Computed values

Compound	Space group	Case	Functional	Remark	Result	lab value
AgAu₄Pt	Cmmm	V_Ag× center, 36-atom cell, from the pure elements	HSE06	doubtful: it includes the strain energy of another functional's geometry	ΔE_f 1.06 eV	-
clinopyroxene magnesium metagermanate	C2/c	Mo_Ge center, 1 in 8	HSE06	doubtful: two programs disagree under PBEsol	maximum site-projected spin moment 1.038 μ_B	-
Zn₂AgMg₄Sr	R3̄m	-	PBEsol	-	bulk modulus 37 GPa	-
TaAlPb₂O₆	Fm3̄m	Sc_Al center, 1 in 4	HSEsol	doubtful	computed width of the largest electronic gap close to E_F 3.784 eV; computed HOMO-LUMO energy gap ΔE_HL 3.784 eV	-
Al₄Cu₂Ni	I4/mmm	Al_Ni× center, 28-atom cell, from the pure elements	r2SCAN	-	ΔE_f 2.39 eV	-
rutile GeO2	P42/mnm	-	DD-RSH-CAM	-	computed width of the largest electronic gap close to E_F 5.534 eV; computed HOMO-LUMO energy gap ΔE_HL 5.534 eV	band gap 4.68 eV (rutile, 10 K, optical absorption)
SrGeF₆ (strontium hexafluorogermanate)	R3̄	V_Sr× center, 32-atom cell	vdW-DF2	-	computed width of the largest electronic gap close to E_F 6.098 eV; computed HOMO-LUMO energy gap ΔE_HL 0.000 eV	-
Al₅Cu₂Ni₂Ru(110)	P4/mmm	8.4 Å film	r2SCAN	-	average distance from each atom to its closest neighbor 2.476 Å; film thickness measured between the outermost atomic centers 6.453 Å; minimum nearest-neighbour distance 2.361 Å	-
AlInN₂	Pmm2	Sc_In center (site 1 of 2), 1 in 12	r2SCAN	-	unit cell dimension a 3.283 Å; lattice constant b 10.16 Å; unit-cell edge length c 4.580 Å; mean distance between the dopant and its 4 nearest neighbours 2.078 Å; ΔV/V (per-atom volumes) -0.411 %	-
ZrKSe₂F	P2₁/m	-	HSE06	-	computed smallest valence-to-conduction band gap at the same k-point 1.905 eV	-
Ti3W5O16	P1	-	r2SCAN	-	formation energy per atom -2.37 eV per atom	-
fluorite-type In₂Au	-	Rh_In center, 1 in 16	HSE06	doubtful: it includes the strain energy of another functional's geometry	substitutional energy 1.18 eV	-
PtGe2	Pnnm	(110) surface, 16.9 Å film	BEEF-vdW	-	density of electronic states g(E) within roughly 0.4 eV on either side of the Fermi level 0.348 states/eV per atom	-
Ru₂YbSi₂	I4/mmm	V_Ru× center, 25-atom cell	revTPSS	doubtful	density of electronic states g(E) within roughly 0.4 eV on either side of the Fermi level 0.458 states/eV per atom	-
Sn₆Au₂Mn(001)	Immm	7.1 Å film	r2SCAN	doubtful: it includes the strain energy of another functional's geometry	γ_surf 0.48 J m-2	-
InNbTaC(112̄0)	P6̄m2	6.3 Å film	r2SCAN	-	γ_surf 2.32 J m-2	-